NdRh2Si2 (I4/mmm): theory against experiment

Volume: calculated: MACE-MPA-0 (machine-learned potential) 17.28 Å³/atom; PBE 17.16 Å³/atom; PBEsol 16.6 Å³/atom; CHGNet 0.3.0 (machine-learned potential) 17.19 Å³/atom; r²SCAN 16.96 Å³/atom | lab: 16.59 Å³/atom (diffraction); 16.74 Å³/atom (diffraction)
Lattice constant c: calculated: PBEsol 10.09 Å | lab: 10.003 Å (diffraction); 10.12 Å (diffraction); 10.11 Å (diffraction)
Lattice constant a: calculated: PBEsol 4.058 Å | lab: 4.069 Å (diffraction); 4.059 Å (diffraction)